Computed values

With WC, we obtain for MgO2 (Pa-3) (remark: without LO-TO splitting) a top optical phonon of 891 cm⁻¹.

With PET-MAD-S 1.6 (machine-learned potential), we obtain for Ga1 Nb2 P1 (R-3m) (on the lattice of Zr2GaP) (remark: without LO-TO splitting) a top optical phonon of 357 cm⁻¹.

With hybrid DFT (HSE06), we obtain for Fe1 Ge1 N2 (P63/mmc) (remark: without LO-TO splitting) a top optical phonon of 783 cm⁻¹.

With DFT (PBEsol), we obtain for Fr4Na4Te3Se (I4mm) (+3% uniaxial strain along [110], other dimensions held) (remark: without LO-TO splitting) a top optical phonon of 179 cm⁻¹.

Calculations on Bi3 La3 Lu1 Sb3 Y2 (Cm) with DFT (r2SCAN) (remark: without LO-TO splitting) yield a top optical phonon of 159 cm⁻¹.

With rVV10, we obtain for S1 Se1 W1 (P-6m2) (remark: without LO-TO splitting) a top optical phonon of 403 cm⁻¹. Measurements on S1 Se1 W1 (P3m1) find a highest zone-centre phonon of 422 cm⁻¹ (film, 1 layer, 10 K, Raman).

Calculations on Mg2 O8 P2 Sr1 (R-3) with DFT (PBEsol) (remark: without LO-TO splitting) yield a top optical phonon of 1160 cm⁻¹.

With hybrid DFT (HSE06), we obtain for Ca2CuO3 (Immm) (-2% biaxial strain in the (100) plane) (remark: without LO-TO splitting) a top optical phonon of 724 cm⁻¹. In the lab, unstrained Ca2CuO3 (Immm) shows a highest zone-centre phonon of 670 cm⁻¹ (powder, FTIR transmission).

With DFT (PBEsol), we obtain for Au4 Zn3 (I4/mmm) (remark: without LO-TO splitting) a top optical phonon of 172 cm⁻¹.

With SevenNet-0+D3(BJ) (machine-learned potential), we obtain for Cl3 Ga1 (P-1) (remark: without LO-TO splitting) a top optical phonon of 430 cm⁻¹.

With DFT (PBEsol), we obtain for MoRu3Co2 (P-6m2) (remark: without LO-TO splitting) a top optical phonon of 286 cm⁻¹.

Calculations on O1 Po1 Sr2 (P4/nmm) (+4.5% shear strain between [001] and [110]) with DFT (PBEsol) (remark: without LO-TO splitting) yield a top optical phonon of 383 cm⁻¹.

With vdW-DF3-opt2, we obtain for Co1 Fe1 Ga1 Ti1 (F-43m) (remark: without LO-TO splitting) a top optical phonon of 276 cm⁻¹.

Calculations on Ge6 O8 Si1 (F-43m) with DFT (PBEsol) (remark: without LO-TO splitting) yield a top optical phonon of 862 cm⁻¹.

Calculations on Al2 N1 P1 (Pmc21) (-2% biaxial strain in the (010) plane) with DFT (r2SCAN) (remark: without LO-TO splitting) yield a top optical phonon of 698 cm⁻¹.

With DFT (PBEsol), we obtain for Ge2 N4 Si1 (Imma) (-2.25% biaxial strain in the (001) plane) (remark: without LO-TO splitting) a top optical phonon of 908 cm⁻¹.

Calculations on Bi1 Ga2 In2 P3 (Cmm2) with DFT (r2SCAN) (remark: without LO-TO splitting) yield a top optical phonon of 317 cm⁻¹.

With HSE12s, we obtain for AlB2-type ScB2 (-1.6% biaxial strain in the (0001) plane) (remark: without LO-TO splitting) a top optical phonon of 882 cm⁻¹.

Calculations on In1 Na1 S2 (C2) with PET-MAD-S 1.6 (machine-learned potential) (remark: without LO-TO splitting) yield a top optical phonon of 303 cm⁻¹. In experiments on In1 Na1 S2 (rhombohedral layered, R-3m), the highest zone-centre phonon is 293 cm⁻¹ (film, 300 K, Raman).

With DFT (LDA), we obtain for Ag1 Cd1 Cu1 S4 Sn1 (I-4) (remark: without LO-TO splitting) a top optical phonon of 334 cm⁻¹.

With PET-OMat-S (machine-learned potential), we obtain for Ca2 Co1 La4 Ni3 (Cm) (-2% biaxial strain in the (001) plane) (remark: without LO-TO splitting) a top optical phonon of 173 cm⁻¹.

With PET-MAD-S 1.6 (machine-learned potential), we obtain for HgGa2SnAs4 (I-42m) (remark: without LO-TO splitting) a top optical phonon of 241 cm⁻¹.

With DFT (r2SCAN), we obtain for YSc5AlN7 (R3m) (-2% uniaxial strain along [1-100]) (remark: without LO-TO splitting) a top optical phonon of 702 cm⁻¹.

Calculations on Ba1 Mo1 O8 Sr1 W1 (I-4) with hybrid DFT (HSE06) (remark: without LO-TO splitting) yield a top optical phonon of 962 cm⁻¹.

With SG4, we obtain for As3 Sb1 Sn2 Zn2 (C2) (-2.4% biaxial strain in the (001) plane) (remark: without LO-TO splitting) a top optical phonon of 246 cm⁻¹.

Calculations on Cr1 Ir3 (Pm-3m) with DFT (PBEsol) (remark: without LO-TO splitting) yield a top optical phonon of 188 cm⁻¹.

Calculations on In4Ga2As3Sb3 (P3m1) (+1% uniaxial strain along [1-100], other dimensions held) with DFT (PBEsol) (remark: without LO-TO splitting) yield a top optical phonon of 239 cm⁻¹.

With optPBE-vdW, we obtain for In5NSb4 (I-4) (remark: without LO-TO splitting) a top optical phonon of 419 cm⁻¹.

Calculations on Mo5 Ta3 (Im-3m) with PET-OMAD-S (machine-learned potential) (remark: without LO-TO splitting) yield a top optical phonon of 247 cm⁻¹.

Calculations on Hf2 Mn1 Rh1 (P4/mmm) with DFT (r2SCAN) (remark: without LO-TO splitting) yield a top optical phonon of 262 cm⁻¹.

With DFT (r2SCAN), we obtain for Hg3 Mg1 Te5 Zn1 (R3m) (-2.4% uniaxial strain along [11-20]) (remark: doubtful: differences from other cells or methods may come from unequal k-meshes, smearings or other settings; without LO-TO splitting) a top optical phonon of 263 cm⁻¹.

Calculations on Cu1 O8 Pt1 Ru2 (Immm) with DFT (r2SCAN) (remark: without LO-TO splitting) yield a top optical phonon of 732 cm⁻¹.